HfZr2Nb2N5 (space group #160), +0.8% isotropic strain within the (0001) plane | optB86b-vdW | theoretical energy gap: 0.00 eV
ordered Cd0.1Zn0.9 (space group #38), -0.75% isotropic strain within the (001) plane | DFT-r2SCAN | distance from Zn to its farthest first-shell neighbor: 3.215 angstrom | out-of-plane strain normal to (001): 1.241 %
BaCdOSe (space group #63) | DFT-PBE | theoretical Eg (direct): 1.048 eV
NbWSi4 (space group C2/m), -1.5% uniaxial strain along [010] | DFT-PBE | average volume per atom: 14.1 Å³ per atom
CaCO3 (space group #62), -0.8% isotropic strain within the (001) plane | HSE06@PBE | theoretical energy gap: 6.99 eV
InB2P3 (space group Cmcm) | DFT-r2SCAN (remark: doubtful) | N(E) within ~0.4 eV of EF: 0.251 states/eV per atom
K5Sr2Bi3 (space group I4/mmm) | MACE-MPA-0 (machine-learned potential) | average volume per atom: 44.8 Å³ per atom
MoSTe (space group #186) | DFT (LDA) | E_form: -0.67 eV/atom
ordered Sn0.1Ge0.9 (space group #44) | DFT (LDA) | average volume per atom: 23.7 Å³ per atom
BaMgSTe (space group #160) | SevenNet-l3i5+D3(BJ) (machine-learned potential) | shear modulus (VRH average): 12.56 GPa | VRH Young's modulus: 34.65 GPa | second-order elastic constant C11: 60.38 GPa | second-order elastic constant C12: 47.75 GPa | second-order elastic constant C13: 35.87 GPa | second-order elastic constant C33: 69.14 GPa
ordered GeSe0.4Te0.6 (space group #166) | DFT-r2SCAN | average volume per atom: 24.8 Å³ per atom
Au | optB88-vdW | average volume per atom: 18.3 Å³ per atom; vs experimental value: volume 16.88 Å³/atom (293 K, diffraction)
zinc-blende GaN (space group F-43m) | revPBE+D3 | theoretical Eg (direct): 1.574 eV; vs experimental value: band gap 3.27 eV (zincblende, direct)
CuAg2TeS3Cl (space group #8) | DFT-PBE (remark: doubtful) | mean electronic dielectric constant ε∞: 8.201
MoS2, isolated sheet, under an in-plane biaxial strain of +1% | r2SCAN+rVV10 | work function φ: 6.00 eV
Sr2TiRuO6 (space group #123), +3.6% biaxial (100) strain at constant perpendicular cell length | DFT-PBEsol | magnetization M: 0.06 μ_B/atom